Computed values

## Rh, P = 20 GPa
DFT-LDA results
bulk modulus B: 419 GPa
measured: Rh (Fm-3m) at ambient pressure: bulk modulus 266.5 GPa (300 K)

## SiSn in P-6m2
GGA-PBEsol results
bulk modulus B: 62 GPa

## LaAgSb2 in P4/nmm
GGA-PBEsol results
bulk modulus B: 71 GPa
measured: bulk modulus 74 GPa (powder, synchrotron XRD in a diamond anvil cell)

## trigonal HfMoC in P3m1
GGA-PBEsol results
bulk modulus B: 222 GPa

## K2Te in Fm-3m, +1% biaxial strain in the (001) plane
GGA-PBEsol results
bulk modulus B: 14 GPa

## hexagonal ScB2 in P6/mmm, same cell size and shape as YB2
GGA-PBEsol results
bulk modulus B: 92 GPa
measured: ScB2 (P6/mmm): bulk modulus 196 GPa (powder, high-pressure X-ray diffraction)

## tetragonal Cd3STe2 in I-4m2
PET-OMAD-S (machine-learned potential) results
bulk modulus B: 45 GPa

## thiogallate-type CdAl2S4
GGA-PBEsol results
bulk modulus B: 41 GPa
measured: bulk modulus 44.6 GPa (powder, high-pressure X-ray diffraction)

## antifluorite Mg2Sn in Fm-3m
GGA-PBEsol results
bulk modulus B: 44 GPa
measured: bulk modulus 41.3 GPa (single crystal, from measured single-crystal elastic constants)

## rock-salt PbTe in Fm-3m
GGA-PBEsol results
bulk modulus B: 45 GPa
measured: bulk modulus 38.9 GPa (NaCl-type, 298 K, X-ray diffraction)

## cubic Ti4C3N in Pm-3m
GGA-PBEsol results
bulk modulus B: 276 GPa

## CsCl-type LaIn in Pm-3m
GGA-PBEsol results
bulk modulus B: 54 GPa

## rock-salt ScAs in Fm-3m
GGA-PBEsol results
bulk modulus B: 93 GPa

## CaO
GGA-PBEsol results
bulk modulus B: 116 GPa
measured: bulk modulus 111 GPa (300 K)

## cubic Zr3Hf in Pm-3m
GGA-PBEsol results
bulk modulus B: 100 GPa

## Ti2NbCN2 in I4mm
GGA-PBEsol results
bulk modulus B: 297 GPa